Computed values

r2SCAN gives Ni2Sc2Si3 (No. 63) a bare Drude plasma energy of 2.44 eV, a minimum unscreened plasma energy over polarizations of 1.94 eV, a lowest-energy plasmon of 17.74 eV, a fraction of incident sunlight absorbed by an opaque specimen of 48 %, a luminous transmittance of a 10 nm thick film of 23 % and a spectral extent of optical hyperbolicity of 0.00 eV.
HSE06 predicts that IrAmBa2O6 (No. 225) has a theoretical Eg (one spin channel) of 4.65 eV.
r2SCAN gives IrZn2CaO6 (No. 15) a V/N of 12.2 Å3/atom.
r2SCAN+U predicts that PuAl2Ba3O8 (No. 164) has a magnetic moment of 0.29 μB per atom.
r2SCAN gives SnLa2SrC (No. 123) a position of the reflectivity dip of 600 nm and a reflectivity at the bottom of the spectral dip of 39 %.
r2SCAN+rVV10 gives NpLiSbS4 (No. 74) a conduction-band effective mass along b of 5.1 m_0, an electron mass parallel to the c-axis of 8.5 m_0 and an electron effective mass along a of 18 m_0.
r2SCAN+rVV10 predicts that Cs2HgIn2Br6 (P-1) has an average Bader volume per Cs atom of 38.6 Å^3, an average Bader volume per Hg atom of 44.0 Å^3, an average Bader volume per In atom of 24.0 Å^3 and an average Bader volume per Br atom of 39.4 Å^3.
r2SCAN+U+rVV10 predicts that Ga2MnBr2Cl6 (No. 12) has a zz component of the Mn electric-field-gradient tensor in its principal axis system of -1.38 ×10²¹ V/m², an EFG asymmetry parameter η at the Mn site of 0.54, a Mn quadrupolar coupling constant CQ (absolute value) of 11.0 MHz, a highest pure quadrupole resonance frequency of manganese of 3.15 MHz, a zz component of the Ga electric-field-gradient tensor in its principal axis system of -4.92 ×10²¹ V/m² and an EFG asymmetry parameter η at the Ga site of 0.40.
r2SCAN predicts that In2Ni9Mo (No. 123) has a V/N of 12.2 Å3/atom.
r2SCAN predicts that W4TaGe2Si8 (No. 139) has a DOS at EF with SOC of 0.15 per eV per atom.
r2SCAN predicts that PtIrCoTa (No. 47) has a theoretical energy band gap of 0.00 eV.
r2SCAN+U gives NaGeWO5 (No. 15) a NN Ge–O separation of 1.75 Å, a NN W–O separation of 1.92 Å and a NN Na–O separation of 2.38 Å.
r2SCAN predicts that NiAcSi3 (No. 107) has a real part of the dielectric function at 633 nm of 6.1 and an imaginary part of the dielectric constant at a wavelength of 633 nm of 26.
r2SCAN+rVV10 predicts that ZrCe3K3S8 (No. 166) has a hole effective mass in the ab plane of 44 m_0.
r2SCAN predicts that Nb5Ti (No. 65) has a reflectivity for light of wavelength 450 nm of 55 %, a reflectivity for light of wavelength 550 nm of 52 %, a reflectivity for light of wavelength 633 nm of 56 % and a reflectivity for light of wavelength 650 nm of 58 %.
r2SCAN+rVV10 predicts that C8H4MnO4 (No. 13) has a V/N of 10.2 Å3/atom. Measurements on C8H4MnO4 (P2/c) find a volume of 10.66 Å³/atom (296 K, diffraction).